First-principles data

Compound, Space group, Case, Theory, Remark, Result, expt.
Cu2CoAl, No. 156, -, PET-OMat-S (machine-learned potential), -, stiffness matrix element C44 60.58 GPa; Poisson's ratio (Hill) 0.318; vL (polycrystal) 5.392 km s⁻¹; transverse wave speed cT in a polycrystalline solid 2.788 km s⁻¹; Debye temperature from elastic constants 403.1 K, -
Ni2Cu, I4/mmm, -, PBE, -, magnetic moment per atom 0.32 μ_B/atom, -
HfTe2, No. 164, -2% biaxial strain in the (0001) plane, PBE+D3(BJ), -, lowest ω_opt(Γ) (< 0 if imaginary) 103.6 cm^-1, -
MgZrBi2, No. 166, -, PBE, -, mean atomic volume 28.8 Å^3/atom, -
layered LiCoO2, R-3m, -, MACE-MPA-0 (machine-learned potential), -, stiffness matrix element C44 37.23 GPa; Poisson's ratio (Hill) 0.313; vL (polycrystal) 6.916 km s⁻¹; transverse wave speed cT in a polycrystalline solid 3.605 km s⁻¹; Debye temperature from elastic constants 588.5 K, "Poisson's ratio = 0.24 (pulse-echo ultrasound), longitudinal speed of sound = 6.96 km/s (roughly, at 95% of full density, by pulse-echo ultrasound, on a textured polycrystal), transverse speed of sound = 4.088 km/s (polycrystal, 95% dense, ultrasonic pulse-echo)"
KSrI3, P4/mbm, -, PBE+D3+SOC, -, effective mass of electrons 0.32 m_0, -
Y2Sc5GaN8, No. 123, -, PET-MAD-S 1.6 (machine-learned potential), -, ΔEf -1.83 eV atom⁻¹, -
Te2MoO9, P-3m1, at 5 GPa, PBE, -, mean atomic volume 13.5 Å^3/atom, -
B6N5Sb, Cm, -, GFN1-xTB (tight binding), -, mean atomic volume 7.8 Å^3/atom, -
Co6ZrSiGe5, No. 183, -, PBEsol, -, ΔEf -0.45 eV atom⁻¹, -
Ga2Al5As7, No. 5, +1.5% biaxial strain in the (100) plane, PBE0@PBE, -, calculated band gap Eg 2.54 eV, -
NbWCN, No. 25, -, PBE, -, DOS near EF (about ±0.4 eV) 0.127 states/eV per atom, -
PdTe, No. 166, -, LDA, -, DOS near EF (about ±0.2 eV) 0.518 states/eV per atom; avg. Fermi velocity vF 7.711 10⁵ m/s, -
Ga3Al2P3As2, No. 160, +4.5% shear strain between [0001] and [1-100], PET-OMAD-S+D3(BJ) (machine-learned potential), -, E(ε) − E(0) 4.643 meV atom⁻¹; shear stress component 1.572 GPa, -
Nb5ZrN6, P-3m1, on the lattice of Hf5ZrN6, PBEsol, -, DOS near EF (about ±0.4 eV) 0.497 states/eV per atom, -
BaVGe2O7, No. 63, -, PBE+U, -, magnetic moment per atom 0.09 μ_B/atom, -
TaNbC, No. 156, +1.5% biaxial strain in the (0001) plane, PBE, -, DOS near EF (about ±0.2 eV) 0.314 states/eV per atom, -
eta-Cu2In, -, -, PW91, -, mean atomic volume 15.5 Å^3/atom, -
ordered Ge0.5Si0.5O2, No. 150, "-2.4% biaxial strain in the (0001) plane, other dimensions held", r²SCAN, -, average distance from each atom to its closest neighbor 1.655 Å; smallest first-neighbour distance of germanium 1.711 Å; maximum first-shell bond length around germanium 1.739 Å, -
MgMnPCl, No. 160, -, LDA, not the ground state, DOS near EF (about ±0.2 eV) 0.538 states/eV per atom; avg. Fermi velocity vF 2.326 10⁵ m/s; spin polarization around the Fermi energy 0.59 %; maximum spin magnetic moment on a single atom 3.063 μ_B, -
SbBN2, No. 59, -, PBE, -, mean atomic volume 12.2 Å^3/atom, -
SrSnO3, No. 127, -, GW (G0W0@PBEsol), -, calculated band gap Eg 2.74 eV, "SrSnO3 (Pnma): band gap = 3.9 eV (powder, 295 K, UV-Vis-NIR reflectance)"
CoPd, No. 166, "-1.5% uniaxial strain along [0001], other dimensions held", PBEsol, -, average distance from each atom to its closest neighbor 2.585 Å; smallest first-neighbour distance of palladium 2.585 Å; maximum first-shell bond length around palladium 2.642 Å, -
Ga3PAs2, No. 156, -1% uniaxial strain along [1-100], GFN1-xTB (tight binding), -, mean atomic volume 23.3 Å^3/atom, -
Ge3As4, P63/m, -, HSE06, -, calculated band gap Eg 0.00 eV, -
HfZrGe2O8, No. 89, -, HSE06@PBE, -, calculated direct band gap 5.821 eV, -
ordered Sn0.5Si0.5O2, No. 65, -1% biaxial strain in the (010) plane, PBEsol, -, mean atomic volume 9.8 Å^3/atom, -
anatase-type ZrO2, -, "+1% uniaxial strain along [001], other dimensions held", PBEsol, -, E(ε) − E(0) 0.773 meV atom⁻¹; stress along the uniaxial loading direction (positive for tension) 2.164 GPa, -
Ga2AlN3, Cm, "+3% uniaxial strain along [100], other dimensions held", PBEsol, -, average distance from each atom to its closest neighbor 1.933 Å; smallest first-neighbour distance of gallium 1.945 Å; maximum first-shell bond length around gallium 1.999 Å, -
layered perovskite Sr2MoO4, -, +4.5% shear strain between [001] and [100], SCAN, -, DOS near EF (about ±0.2 eV) 0.330 states/eV per atom, -
rock salt VC, No. 225, -, PBEsol, doubtful, Debye temperature from elastic constants 980.8 K, -
Sr2ZrSnO6, No. 225, -, PBE, -, mean atomic volume 14.4 Å^3/atom, -